First-principles data

With r²SCAN+rVV10, we obtain for Pd2NiSb4 in R-3m a density of states within about 0.2 eV of the Fermi energy of 0.492 states/eV per atom.
Calculations on Sc4TeSe5 in C2 (uniaxially strained by +3.6% along [100]) with DFT (PBEsol) (remark: doubtful) yield an electron band mass of 1.22 m0.
Calculations on Sn6SSeTe4 in P-3m1 (using the Ge6SSeTe4 cell parameters) with r2SCAN meta-GGA yield an average nearest-neighbour interatomic distance of 2.882 angstrom and a ⟨d_NN⟩ (Sn site, 6-fold coordination) of 2.913 angstrom.
Calculations on Sc4NO3 in Pm-3m with HSE06 hybrid DFT yield a calculated band gap E_g of 0.00 eV.
Calculations on Y2Ni3ZnGe4 in P-4m2 (at 16 GPa) with r2SCAN meta-GGA yield a relative change in volume ΔV/V_0 of -9.825 %.
Calculations on Ta5Mo in Cmmm (at 16 GPa) with PBEsol+DMFT yield a long-time d-shell moment in the paramagnet (maximum over sites) of 0.089 μ_B, a largest instantaneous d-electron local moment of 1.711 μ_B and a quasiparticle mass renormalisation of 1.012.
Calculations on Mo2Ni in I4/mcm with EAM (force field) yield a V/N of 14.2 Å³/atom.
Calculations on C14H10 in P21 (at 2 GPa) with r²SCAN+D3(BJ) yield a harmonic mean of the directional hole effective masses of 1.698 m0.
With mBEEF, we obtain for CsRbCa2Bi2 in P4mm an electron band mass of 0.20 m0.
Calculations on Nb12WO33 in C2 (-0.5% biaxial strain in the (100) plane) with RS-DDH yield a calculated E_g^dir of 3.912 eV.
Experiment gives HgSe (F-43m) a highest zone-centre phonon of 133 cm⁻¹ (90 K, Raman scattering). Calculations on cinnabar-type mercury selenide in P3221 with PET-MAD-S 1.6+D3(BJ) (machine-learned potential) (remark: without LO-TO splitting) yield a highest-frequency Γ mode without LO–TO splitting of 226 cm⁻¹.
With PET-OMat-S (machine-learned potential), we obtain for Hf2VGe2 in P4/mbm a Voigt–Reuss–Hill shear modulus of 85.98 GPa, a Young's modulus (Voigt–Reuss–Hill average) of 215.4 GPa, an elastic stiffness constant C11 of 236.9 GPa, an elastic stiffness constant C12 of 125.5 GPa, an elastic stiffness constant C13 of 87.68 GPa and an elastic stiffness constant C33 of 235.6 GPa.
Calculations on 1T-TiTe2 in P-3m1 (-2% biaxial strain in the (11-20) plane) with r²SCAN+D3(BJ) yield a density of states within about 0.2 eV of the Fermi energy of 0.416 states/eV per atom, a mean magnitude of the group velocity on the Fermi surface of 4.248 10⁵ m/s, an E(ε) − E(0) of 5.016 meV atom⁻¹ and a mean biaxial stress (tension positive) of -1.589 GPa.
Calculations on NaS in Cmce with DFT (PBEsol) (remark: doubtful) yield a harmonic mean of the directional hole effective masses of 1.471 m0.
With SevenNet-l3i5 (machine-learned potential), we obtain for MgZn4STe4 in I-4m2 an elastic stiffness constant C44 of 27.75 GPa, a VRH Poisson's ratio of 0.315, a speed of sound (longitudinal, polycrystalline) of 3.893 km s⁻¹, a polycrystalline shear wave velocity of 2.024 km s⁻¹ and a Debye characteristic temperature from elastic data of 220.8 K.
Calculations on Na5CuN2 in I4/mmm (uniaxially strained by +1% along [001]) with WC yield a density of states within about 0.2 eV of the Fermi energy of 0.430 states/eV per atom, an E(ε) − E(0) of 0.801 meV atom⁻¹ and a tension-positive uniaxial stress of 1.086 GPa.